Computed values

| formula | symmetry | system | measured | method | cell volume per atom [Å^3/atom] |
|---|---|---|---|---|---|
| TaWCo3 | Cc | - | - | PET-OMat-S (machine-learned potential) | 13.0 |
| Ge3Si4C3 | Cm | +1% biaxial strain in the (100) plane | - | PET-OMAD-S (machine-learned potential) | 14.3 |
| PuGa2 | P6/mmm | under biaxial strain of +1.5% in the (11-20) plane | - | SevenNet-l3i5 (machine-learned potential) | 21.0 |
| Mg3BN3 (magnesium boron nitride) | P4/mmm | under biaxial strain of +2% in the (001) plane | unstrained Mg3BN3 (P63/mmc): volume 12.46 Å³/atom (diffraction) | MACE-MPA-0 (machine-learned potential) | 11.2 |
| K2Au2SnTe4 | C222 | - | - | HSE06 hybrid DFT | 33.6 |
| VZrCN | R3m | -0.5% uniaxial strain along [0001] | - | DFT (PBEsol) | 10.4 |
| Ta3FeCo7Sn | R3m | at 12 GPa | - | DFT (PBEsol) | 11.9 |
| In2Ga3As2Bi3 | Imm2 | under biaxial strain of +0.75% in the (001) plane | - | r2SCAN meta-GGA | 30.7 |